Calculated properties

Compound; Space group; Case; Theory; Remark; Result; lab value
Ho2C2Se; C2/c; -; DFT-r2SCAN; -; "shear modulus G 43 GPa; E 111 GPa"; -
Sc₃Pd₄In (110); Im3̄m; slab: large; the study of adsorption in BEEF-vdW (on RPBE's structures); -; "Bayesian error estimate σ for the adsorption energy of hydrogen (BEEF-vdW) 0.07 eV; Bayesian error estimate σ for the adsorption energy of oxygen (BEEF-vdW) 0.32 eV; spread of the difference between the H* and O* binding energies across the BEEF-vdW ensemble 0.28 eV"; -
MgIn₂SnAs₄ (102); I4̄2m; -; RPBE; -; ΔE_ads of undissociated NH₃ at the RPBE level -0.85 eV; -
Al₃₅WN₃₆; Cm; -; DFT-r2SCAN; -; "volumetric mass density 3.58 g cm⁻³; ΔE vs. competing phases 61 meV/atom; cohesive energy Ec 5.79 eV/atom"; -
Ti₃Si; Cmcm; -; DFT-PBEsol; -; magnetic moment 0.00 Bohr magnetons per atom; -
Hf3ZrO8; P1; neutral O vacancy, O-rich; DFT-r2SCAN; -; energy of formation 6.46 eV; -
ZrMoN; P4/nmm; interstitial Zn atom; DFT-r2SCAN; with one N atom pushed out of its site; "insertion voltage for a single Zn atom -3.12 V; V(host + one Zn atom) − V(host) 18.4 Å3"; -
AgRh2S4; Fd-3m; -; DFT-HSE06; -; calculated E_gap 0.00 eV; -
La₁₆Pd₁₅SnSb₃₂; I4̄2m; -; r²SCAN+rVV10; -; "volumetric mass density 7.91 g cm⁻³; ΔE vs. competing phases 14 meV/atom; cohesive energy Ec 4.53 eV/atom; DOS(EF) 0.57 per eV per atom"; -
Li₂Mg₂Cu (011̄2); R3̄m; -; DFT (LDA); -; surface energy σ 0.83 J/m²; -
Zr₆N; P3̄1m; -; DFT-r2SCAN; -; "γ (most stable face and termination) 1.69 J/m²; work function of the most stable termination of the lowest-energy surface 3.09 eV"; -
Sr7Ti6Ir2VO24; P1; -; DFT-HSE06; -; "volumetric mass density 6.03 g cm⁻³; ΔE vs. competing phases 93 meV/atom"; -
sodium perrhenate (NaReO₄); I4₁/a; (112) slab; DFT-r2SCAN; on (112), next to O and Re; "r2SCAN E_act for surface dissociation of H₂ (gas-phase initial state) 1.97 eV; ΔE‡_diss(H₂*, r²SCAN) 2.06 eV; transition-state energy ETS for dissociative adsorption of H₂ (r²SCAN) 1.97 eV; dissociative chemisorption energy of H₂ with fragments on neighbouring sites at the r²SCAN level 0.93 eV"; -
B2 TiCo (110); Pm3̄m; sites: 1; RPA, on RPBE's structures; -; adsorption energy ΔE_ads of O at the random-phase approximation (RPA) level -2.69 eV; -
β-tantalum oxynitride; -; -; evGW0 from r²SCAN; -; minimum direct band gap (evGW0) 3.31 eV; smallest direct gap 2.67 eV (powder, optical)
Th2Fe3B6; Cmmm; (221) surface; DFT-r2SCAN; -; E_ads(O) from r2SCAN -1.716 eV; -